At the SCAN level, monoclinic NaLiNb2O6 (sodium lithium niobium oxide) [C2/c] (remark: doubtful: it includes the strain energy of another functional's geometry) shows an E_f of -2.66 eV atom⁻¹.
At the PBE0@PBE level, the (11-20) surface of trigonal Mg3ZnO4 (magnesium zinc oxide) [P3m1] (6.4 Å film) shows a CBM depth below vacuum of 2.33 eV.
According to r²SCAN+D3(BJ), a 2D slab of orthorhombic SnO (tin monoxide) [Pmn21] (3 layers) has a calculated Eg^dir of 2.485 eV. In experiments on bulk SnO (P4/nmm), the smallest direct gap is 2.27 eV.
According to PBE, the (110) surface of tetragonal MnNiAgGa intermetallic [P4mm] (6.1 Å film) has an E_vac − EF of 4.30 eV.
At the LDA level, a sheet of Sb2O2BrI [P4mm] (2 layers) shows a cleavage energy Ecl of 0.18 J m-2.
According to PW91, the (110) surface of cubic Li2PdIn intermetallic [F-43m] (8.9 Å film) (remark: doubtful: it includes the strain energy of another functional's geometry) has a γ_surf of 0.83 J m-2.
At the r²SCAN level, monoclinic GaAl2In2Sb5 (gallium aluminum indium antimonide) [Cm] shows an electron effective mass m* of 0.05 m_0.
According to PBE, a Mn-on-Fe substitution (Mn_Fe) in L12 FePd3 (25% Mn) has an a of 3.895 angstrom, an average of the 12 shortest interatomic distances from the doping site of 2.767 angstrom and a relative change in mean atomic volume of 0.502 %.
At the BLYP level, the (001) surface of rock-salt lanthanum monoselenide (9.2 Å film) (remark: doubtful: it includes the strain energy of another functional's geometry) shows a γ_surf of 0.36 J m-2.
At the PBE level, a N-on-C substitution (N_C) (site 1 of 6) in trigonal NbSiC2 [P3m1] (5.56% N) shows an average DOS within approximately ±0.4 eV of the Fermi level of 0.207 states/eV per atom.
At the r²SCAN level, the (001) surface of cubic Te (tellurium) [Pm-3m] (9.6 Å film) (remark: doubtful) shows an average DOS within approximately ±0.2 eV of the Fermi level of 0.618 states/eV per atom.
According to LDA, the (11-20) surface of GeSi5 [P3m1] (7.7 Å film, hydrogen-capped) has a CBM depth below vacuum of 3.43 eV.
According to PBE, the (001) surface of orthorhombic Ti2Pd3 intermetallic [Cmcm] (9.3 Å film) has an avg. NN distance rNN of 2.596 angstrom, an extent of the slab's atomic coordinates along the surface normal of 6.891 angstrom and a separation of the closest pair of atoms of 2.573 angstrom.
At the PBE level, the (11-20) surface of RhCo [P-6m2] (4.0 Å film) shows an E_vac − EF of 4.48 eV.
At the PET-OMat-S (machine-learned potential) level, zinc-blende TlBi shows an E_f of 0.21 eV atom⁻¹.
According to LDA, monoclinic PbAlGaO4 (lead aluminum gallium oxide) [Cc] (remark: doubtful) has a hole effective mass (harmonic mean over directions) of 1.474 m_0.
According to PBE, tetragonal La3LuO4Cl4 [I4mm] has a maximum phonon frequency at Γ (simulation cell) of 540.2 cm⁻¹.
At the MACE-MPA-0 (machine-learned potential) level, the (10-10) surface of hexagonal MoAl5 intermetallic [P6322] (12.7 Å film) shows a γ_surf of 1.94 J m-2.
According to PBE, tetragonal Y2PN [P4/mmm] has a B0 of 105 GPa.
According to PBEsol, the (0001) surface of β-silicon nitride [P63/m] (7.3 Å film) has an ionisation energy of 5.82 eV.
According to HSE06, a Sc-on-Mo substitution (Sc_Mo) in a sheet of WMoS3Se (25% Sc) (remark: doubtful) has an E_vac − EF of 5.89 eV.
At the PBE level, neutral interstitial H (H_i) in tetragonal Hf2Si (dihafnium silicide) [I4/mcm] (24-atom cell, Si-rich) (remark: doubtful: it includes the strain energy of another functional's geometry) shows a defect formation enthalpy ΔHf of -0.52 eV.
At the PBEsol level, H4Pb2CuO4Br2 [P4mm] shows a highest spin moment of any atom of 0.607 Bohr magnetons.
At the PBEsol level, the (110) surface of ZnTe (zinc telluride) (6.4 Å film) shows an ionisation energy of 5.19 eV. Experiment gives the (110) surface of ZnTe (F-43m) an ionisation energy of 5.76 eV ((110) face).